{"compound": "ZnVP2O7", "space_group": "P-1", "method": "r²SCAN + SOC", "mL(V) with the spin axis along [0.91 1 −0.55] [Bohr magnetons]": -0.028, "mL(V) with the spin axis along [1 −0.58 0.29] [Bohr magnetons]": -0.027}
{"compound": "nickel iridium selenide (Ni2IrSe6)", "space_group": "C2/m", "system": "193Ir Mössbauer spectrum", "method": "r²SCAN+rVV10", "quadrupolar splitting for Ir [mm/s]": 1.74, "Vzz at the Ir nucleus [×10²¹ V/m²]": 11.2, "iridium electric field gradient (EFG) asymmetry parameter": 0.17}
{"compound": "InSb2S4Cl", "space_group": "C2/m", "method": "revTPSS", "volume per atom [Å³ per atom]": 24.8, "measured": "volume 24.32 Å³/atom (293 K, diffraction)"}
{"compound": "Co2MnGa intermetallic", "space_group": "P4/mmm", "method": "r²SCAN + SOC", "mL(Co) with spins along the c direction [Bohr magnetons]": 0.015, "mL(Mn) with spins along the c direction [Bohr magnetons]": 0.019, "Mn orbital moment for magnetization along the a axis [Bohr magnetons]": 0.017}
{"compound": "β-GeS2", "method": "r²SCAN+rVV10 and r²SCAN", "polaron mass for electrons [m_0]": 1.1}
{"compound": "TaNi4Pt intermetallic", "space_group": "F-43m", "method": "r²SCAN", "Curie transition temperature [K]": 53, "mean-field critical temperature [K]": 99, "paramagnetic Curie–Weiss temperature [K]": 99, "bandwidth of spin-wave excitations [meV]": 329}
{"compound": "gold indium selenide (AuInSe2)", "space_group": "P-42_1m", "method": "r²SCAN+rVV10", "Vzz at the Au nucleus [×10²¹ V/m²]": -49.6, "gold electric field gradient (EFG) asymmetry parameter": 0.33, "Au quadrupolar coupling magnitude [MHz]": 656, "highest ν_NQR(Au) [MHz]": 334}
{"compound": "chromium iron boride (CrFeB)", "space_group": "Ima2", "method": "r²SCAN + SOC", "anisotropy constant K [MJ/m³]": 0.33, "magnetocrystalline anisotropy (MCA) [meV per magnetic atom]": 0.029}
{"compound": "vanadium gold carbide (V3AuC2)", "space_group": "P6_3/mmc", "system": "197Au Mössbauer spectrum", "method": "r²SCAN", "quadrupolar splitting for Au [mm/s]": -1.74, "Vzz at the Au nucleus [×10²¹ V/m²]": -16.4, "gold electric field gradient (EFG) asymmetry parameter": 0.00}
{"compound": "Ca6Au2N3Cl", "space_group": "P-3m1", "method": "r²SCAN", "Vzz at the Au nucleus [×10²¹ V/m²]": 15.9, "gold electric field gradient (EFG) asymmetry parameter": 0.00, "Au quadrupolar coupling magnitude [MHz]": 210, "highest ν_NQR(Au) [MHz]": 105}
{"compound": "Y3Fe2Co7 intermetallic", "space_group": "R-3m", "method": "r²SCAN + SOC", "anisotropy constant K [MJ/m³]": -0.097, "magnetocrystalline anisotropy (MCA) [meV per magnetic atom]": -0.012}
{"compound": "Sr2La6Cu3IrO16", "space_group": "C2/m", "system": "193Ir Mössbauer spectrum", "method": "r²SCAN", "quadrupolar splitting for Ir [mm/s]": -2.98, "Vzz at the Ir nucleus [×10²¹ V/m²]": -18.9, "iridium electric field gradient (EFG) asymmetry parameter": 0.34}
{"compound": "CoPt3 intermetallic", "space_group": "Imm2", "method": "r²SCAN", "Vzz at the Co nucleus [×10²¹ V/m²]": 0.50, "cobalt electric field gradient (EFG) asymmetry parameter": 0.32, "Co quadrupolar coupling magnitude [MHz]": 5.04, "highest ν_NQR(Co) [MHz]": 1.07}
{"compound": "Pd6AuIn intermetallic", "space_group": "C2/m", "system": "197Au Mössbauer spectrum", "method": "r²SCAN", "quadrupolar splitting for Au [mm/s]": -0.09, "Vzz at the Au nucleus [×10²¹ V/m²]": -0.86, "gold electric field gradient (EFG) asymmetry parameter": 0.03}
{"compound": "CaZrGeO5", "space_group": "P-1", "system": "neutral Zr vacancy, site 1b at 0 0 0.5, Zr-rich", "method": "r²SCAN", "formation enthalpy [eV]": 16.21}
{"compound": "beta-TeO2", "system": "niobium atom occupying a tellurium lattice site (NbTe), in the growth that favours it most", "method": "r²SCAN+rVV10 with HSE06 band edges", "remark": "further charges may be stable", "defect formation energy at the valence band maximum (q = +1) [eV]": -0.37, "defect formation energy at the valence band maximum (q = 0) [eV]": 1.98, "defect formation energy at the valence band maximum (q = -1) [eV]": 4.20}
{"compound": "MnNiGa2", "space_group": "P4/mmm", "method": "r²SCAN + SOC", "mL(Mn) with spins along the c direction [Bohr magnetons]": 0.009, "Mn orbital moment for magnetization along the a axis [Bohr magnetons]": 0.019}
{"compound": "MnP2O7", "space_group": "P-1", "method": "r²SCAN+U", "RMS atomic displacement (Mn, a axis, 298 K) [Å]": 0.057, "root-mean-square displacement of manganese atoms along b at 298 K [Å]": 0.061, "u_rms of Mn along c at 298 K [Å]": 0.060, "RMS atomic displacement (P, a axis, 298 K) [Å]": 0.061, "root-mean-square displacement of phosphorus atoms along b at 298 K [Å]": 0.065, "u_rms of P along c at 298 K [Å]": 0.065}
{"compound": "amorphous Al0.7Y0.3O1.5 on Si", "method": "r²SCAN", "remark": "a learned potential made the glass; this method failed its lab check", "dielectric film density [g/cm^3]": 3.710, "electronic dielectric constant of the gate insulator": 3.046}
{"compound": "Ta2MoPt intermetallic", "space_group": "P4/mmm", "method": "r²SCAN", "Vzz at the Pt nucleus [×10²¹ V/m²]": 5.83, "platinum electric field gradient (EFG) asymmetry parameter": 0.00}
{"compound": "cesium thallium iridium fluoride (CsTlIrF6)", "space_group": "P312", "method": "r²SCAN", "⟨q_Bader⟩(Cs) [e]": 0.95, "⟨q_Bader⟩(Tl) [e]": 0.90, "⟨q_Bader⟩(Ir) [e]": 2.15, "⟨q_Bader⟩(F) [e]": -0.67}
{"compound": "Ag2Cr2GeS6", "space_group": "C2/m", "method": "r²SCAN", "Néel temperature [K]": 67, "mean-field critical temperature [K]": 135, "bandwidth of spin-wave excitations [meV]": 37}
{"compound": "Bi7Ta3O18", "space_group": "P1", "system": "interstitial O, in the growth that favours it most", "method": "r²SCAN with HSE06 band edges", "remark": "further charges may be stable", "defect formation energy at the valence band maximum (q = -1) [eV]": 3.18, "defect formation energy at the valence band maximum (q = -2) [eV]": 4.06}
{"compound": "MgIn9Ga2 intermetallic", "space_group": "P4/mmm", "method": "r²SCAN", "energy above the convex hull [meV per atom]": 71}